Calculated properties

Within r²SCAN, Zr2PtNiSi4 [Cmc21] (Cmc21 order with 50% unlike pairs) is found to have a density ρ of 7.217 g/cm3, a mean nearest-neighbour (NN) spacing of 2.484 Å, a unit cell dimension a of 6.051 Å, a b-axis lattice constant of 13.78 Å and a c of 6.057 Å. Within PBEsol, Rb2ScSbSe4 [P2/m] is found to have an average electron effective mass of 0.33 m₀. Within v2-sregTM, CoAgAu5 [R3m] (spins alternating (11-20) planes) is found to have a near-Fermi-level density of states (DOS, window half-width ≈ 0.4 eV) of 0.439 states/eV per atom and a maximum local spin moment of 1.944 Bohr magnetons. TiNbSn2As2 [P4mm] was studied in PET-OMAD-S (machine-learned potential), where its enthalpy of formation equals -0.25 eV/atom. TiNi6As [P4/mmm] was studied in r²SCAN, where its near-Fermi-level density of states (DOS, window half-width ≈ 0.2 eV) equals 0.545 states/eV per atom. Ta3Nb2C5 [Immm] was studied in PET-OMat-S (machine-learned potential), where its V/N equals 11.3 Å3/atom. Within PBEsol+D3(BJ), Ag2In2GaSn3 [C222] (-1% biaxial strain in the (100) plane) is found to have a calculated band-gap energy of 0.00 eV. Within PET-OMat-S (machine-learned potential), ZrHfN2 [P3m1] is found to have a shear modulus (VRH average) of 133.2 GPa, an E_Hill of 337.8 GPa, a second-order elastic constant C11 of 411.5 GPa, a second-order elastic constant C12 of 146.0 GPa, a second-order elastic constant C13 of 173.5 GPa and a second-order elastic constant C33 of 376.0 GPa. Within LDA, Mn5Ga [Cmmm] is found to have a total magnetic moment per atom of 0.52 Bohr magnetons per atom. nitronium nitrate (nitrogen(V) oxide) was studied in G0W0+BSE (remark: doubtful: the reference from which the result counts may be unsound), where its binding energy of the first direct exciton equals 1.780 eV. CoPtAs [P4/nmm] was studied in LDA, where its near-Fermi-level density of states (DOS, window half-width ≈ 0.2 eV) equals 0.295 states/eV per atom. USb2 [P4/nmm] was studied in PBEsol, where its second-order elastic constant C33 equals 138.2 GPa, its second-order elastic constant C44 equals 33.31 GPa, its maximum local spin moment equals 1.763 Bohr magnetons and its Voigt-Reuss-Hill Poisson ratio ν_VRH equals 0.310. Experimentally, it has an ordered moment of 1.9 μB (single crystal, for U, elastic neutron scattering).